Ge2SnTiO6 [Fm-3m], at 3 GPa
functional: DFT (PBE)
atomic volume: 12 Å^3/atom

t-tellurium, under biaxial strain of -1.5% in the (10-10) plane
functional: PET-OMAD-S (machine-learned potential)
remark: without LO-TO splitting
maximum zone-center phonon frequency (no LO-TO splitting): 116 cm-1
experiment: unstrained Te (trigonal, P3121): highest zone-centre phonon = 140 cm⁻¹ (300 K, Raman scattering)

β-AgI [P63mc]
functional: DFT (PBE)
volumetric mass density: 5.353 g cm⁻³
average nearest-neighbor distance ⟨dNN⟩: 2.870 Å
unit-cell parameter a: 4.685 Å
unit-cell parameter c: 7.662 Å
average nearest-neighbor distance at the 4-coordinate Ag site: 2.871 Å
experiment: density = 5.67 g/cm³ (β, wurtzite), a = 4.596, c = 7.518 Å (single crystal, 295 K, single-crystal X-ray diffraction)

CrMn₃O₆ [R3]
functional: BLYP
atomic volume: 10 Å^3/atom

Sb₃Al₃PAs₅ [P3m1]
functional: DFT (LDA)
atomic volume: 26 Å^3/atom

AgCu₅Sn₂ [Pm], ε_[001] = +1.6%, uniaxial
functional: revPBE
calculated VBM–CBM gap: 0.0 eV

KLaSn₂O₆ [P4/mmm], ε_[001] = -1%, uniaxial
functional: PBE+D3
electron effective mass m*: 0.20 m_e

magnesium germanium nitride [R3m]
functional: DFT (PBE)
formation energy from the elements: -0.3 eV per atom

CoV₂S₂Se₂ [Cm], under biaxial strain of -0.5% in the (001) plane
functional: DFT (LDA)
electronic DOS in a window of about ±0.2 eV centered on the Fermi energy: 0.666 states/eV per atom
strain energy Es: 0.640 meV/atom
half-trace of the in-plane stress tensor (compression negative): -1.335 GPa

Ni₆GaSn [P-6m2], under biaxial strain of +3.6% in the (0001) plane
functional: DFT (r2SCAN)
remark: doubtful
electronic DOS in a window of about ±0.2 eV centered on the Fermi energy: 0.744 states/eV per atom

AgGaSn [I4mm], under biaxial strain of +1% in the (001) plane
functional: MACE-MPA-0 (machine-learned potential)
strain energy Es: 0.546 meV/atom
half-trace of the in-plane stress tensor (compression negative): 0.390 GPa

ordered CdS₀.₅Se₀.₃₇₅Te₀.₁₂₅ [Pm], ε_[001] = +2%, uniaxial
functional: DFT (PBE)
unit-cell parameter a: 7.424 Å
cell parameter along the b axis: 4.312 Å
unit-cell parameter c: 14.64 Å
volumetric mass density: 5.022 g cm⁻³
average nearest-neighbor distance ⟨dNN⟩: 2.619 Å
minimum distance from Cd to its nearest neighbors: 2.565 Å

BaAl₂TiO₆ [P2₁/m]
functional: DFT (PBEsol)
electron effective mass m*: 0.99 m_e

ordered Cu₂Sb₀.₅As₀.₅ [P4mm], ε_[100] = -1%, uniaxial
functional: AM05
calculated VBM–CBM gap: 0.0 eV

ThFe₄Al₈ [I4/mmm], [110] axis strained by +1.5%, remaining dimensions unchanged
functional: DFT (PBEsol)
average nearest-neighbor distance ⟨dNN⟩: 2.592 Å
minimum distance from Fe to its nearest neighbors: 2.494 Å
d_max from Fe to its first coordination shell: 2.674 Å

YScInN3 [I4mm], +1% biaxial strain in the (100) plane
functional: GLLB-SC
reciprocal of the direction-averaged inverse hole effective mass: 0.474 m_e

CoSnS₃ [R3c], FM state
functional: DFT (PBE)
maximum site-projected spin moment: 0.906 μ_B

Fe3CoPt3Ni5 [Pmm2], -1.5% biaxial strain in the (001) plane
functional: SevenNet-l3i5 (machine-learned potential)
strain energy Es: 4.190 meV/atom
half-trace of the in-plane stress tensor (compression negative): -3.719 GPa

ordered ScTe₀.₅Se₀.₅ [P3m1], under biaxial strain of -0.8% in the (0001) plane
functional: PBE+D3(BJ)
strain energy Es: 0.966 meV/atom
half-trace of the in-plane stress tensor (compression negative): -0.766 GPa

InPb₂ReO₆ [Fm-3m]
functional: SevenNet-l3i5 (machine-learned potential)
formation energy from the elements: -1.2 eV per atom

Ga3PAs2 [Cm]
functional: GFN1-xTB (tight binding)
ΔE relative to the Imm2 configuration: 0.865 meV/atom

YNbC₂ [R-3m]
functional: DFT (PBEsol)
unit-cell parameter a: 3.276 Å
unit-cell parameter c: 16.63 Å
volumetric mass density: 6.634 g cm⁻³
average nearest-neighbor distance ⟨dNN⟩: 2.298 Å

ordered W₀.₅Mo₀.₅Te₂ [P-6m2], ε_[1-100] = -0.8%, uniaxial
functional: rVV10
average lateral strain: 0.186 %

ordered W₀.₅Mo₀.₅ [Cmmm], under biaxial strain of -4.5% in the (001) plane
functional: DFT (PBE)
calculated VBM–CBM gap: 0.0 eV